Task: estimate the r²SCAN result for AlB2-type ZrB2 (space group P6/mmm).
Answer: cell volume per atom 10.3 Å3/atom
As measured, it has a volume of 10.18 Å³/atom (diffraction).

Q: What does EAM (force field) give for Fe<sub>2</sub>PtNi<sub>9</sub> (space group P-3m1)?
A: The cell volume per atom is 11.1 Å3/atom.

Task: estimate the PBE+D3(BJ) result for SbBiSeTe<sub>2</sub> (space group R3m).
Answer: cell volume per atom 30.7 Å3/atom

Q: What does GGA-PBEsol give for Cu<sub>3</sub>Mg<sub>2</sub>CdP<sub>4</sub> (space group P-42m)?
A: The cell volume per atom is 17.8 Å3/atom.

Task: estimate the GGA-PBE result for FeNi<sub>4</sub> (space group C2/m).
Answer: cell volume per atom 11.0 Å3/atom

Task: estimate the GGA-PBEsol result for Si<sub>3</sub>As<sub>3</sub>N (space group P6<sub>3</sub>/m).
Answer: cell volume per atom 20.1 Å3/atom

Task: estimate the PET-OMat-S (machine-learned potential) result for zincblende InP (space group F-43m).
Answer: cell volume per atom 26.5 Å3/atom
Experiment gives it a volume of 25.41 Å³/atom (diffraction).

Task: estimate the LAK result for In<sub>4</sub>AsP<sub>2</sub>Sb (space group P-42m).
Answer: cell volume per atom 30.0 Å3/atom

Q: What does r²SCAN give for Li<sub>2</sub>AgBi (space group F-43m)?
A: The cell volume per atom is 19.6 Å3/atom.
As measured, it has a volume of 19.10 Å³/atom (diffraction).

Q: What does PET-MAD-S 1.6 (machine-learned potential) give for BaCu (space group P6<sub>3</sub>/mmc)?
A: The cell volume per atom is 34.8 Å3/atom.

Task: estimate the rigid-ion Morse (force field) result for TiSnO<sub>4</sub> (space group Cmmm).
Answer: cell volume per atom 11.2 Å3/atom

Q: What does LDA give for Sr<sub>2</sub>CuO<sub>4</sub> (space group I4/mmm)?
A: The cell volume per atom is 12.3 Å3/atom.

Task: estimate the PET-MAD-S 1.6+D3(BJ) (machine-learned potential) result for ICl<sub>3</sub>F<sub>12</sub> (space group Cm).
Answer: cell volume per atom 15.2 Å3/atom

Q: What does GGA-PBEsol give for Zn8Se3STe4 (space group I-4m2)?
A: The cell volume per atom is 24.7 Å3/atom.

Task: estimate the GGA-PBE result for RbNaClI (space group P4mm).
Answer: cell volume per atom 39.4 Å3/atom

Task: estimate the Stillinger-Weber (force field) result for CdZnS2 (space group R3m).
Answer: cell volume per atom 22.2 Å3/atom

Q: What does GGA-PBE give for CrTaO<sub>4</sub> (space group Cmmm)?
A: The cell volume per atom is 11.1 Å3/atom.

Task: estimate the PET-OMat-S (machine-learned potential) result for MoGeSi (space group I4mm).
Answer: cell volume per atom 14.4 Å3/atom

Q: What does GGA-PBEsol give for CoTa<sub>3</sub>S<sub>6</sub> (space group P6<sub>3</sub>22)?
A: The cell volume per atom is 16.0 Å3/atom.

Task: estimate the SevenNet-0 (machine-learned potential) result for Zr2N (space group P42/mnm).
Answer: cell volume per atom 16.4 Å3/atom

Q: What does GGA-PBEsol give for hcp Cd?
A: The cell volume per atom is 21.3 Å3/atom.
In experiments on it, the volume is 21.59 Å³/atom (diffraction).

Task: estimate the GGA-PBE result for Hf<sub>2</sub>TiN<sub>3</sub> (space group P-3m1).
Answer: cell volume per atom 11.0 Å3/atom

Task: estimate the GGA-PBEsol result for NaAg<sub>3</sub>I<sub>4</sub> (space group P-43m).
Answer: cell volume per atom 36.0 Å3/atom

Q: What does SevenNet-l3i5 (machine-learned potential) give for IrPdGe (space group P4/nmm)?
A: The cell volume per atom is 16.2 Å3/atom.

Task: estimate the PET-OMat-S (machine-learned potential) result for NiPt<sub>2</sub>Pd<sub>3</sub>Si<sub>3</sub> (space group Amm2).
Answer: cell volume per atom 14.0 Å3/atom

Task: estimate the PBE+D3 result for delafossite AgInO<sub>2</sub> (space group R-3m).
Answer: cell volume per atom 15.4 Å3/atom
Experimentally, it has a volume of 14.63 Å³/atom (diffraction).

Task: estimate the GGA-PBEsol result for Pb<sub>2</sub>HfTiO<sub>6</sub> (space group Pmm2).
Answer: cell volume per atom 13.4 Å3/atom

Q: What does PET-OMAD-S (machine-learned potential) give for fluorite-type Al<sub>2</sub>Cu (space group Fm-3m)?
A: The cell volume per atom is 15.7 Å3/atom.
In the lab, Al2Cu (I4/mcm) shows a volume of 14.96 Å³/atom (diffraction).

Q: What does GGA-PBEsol give for CoNiB (space group Fmmm)?
A: The cell volume per atom is 8.4 Å3/atom.

Task: estimate the Stillinger-Weber (force field) result for ordered ZnS<sub>0.5</sub>Te<sub>0.5</sub> (space group P3m1).
Answer: cell volume per atom 24.3 Å3/atom

Task: estimate the GGA-PBE result for YAlO<sub>3</sub> (space group R-3c).
Answer: cell volume per atom 10.4 Å3/atom
Experiment gives YAlO3 (P63/mmc) a volume of 12.34 Å³/atom (diffraction).

Task: estimate the GGA-PBE result for rutile HfO<sub>2</sub>.
Answer: cell volume per atom 12.7 Å3/atom
Measurements on HfO2 (P21/c) find a volume of 11.53 Å³/atom (diffraction).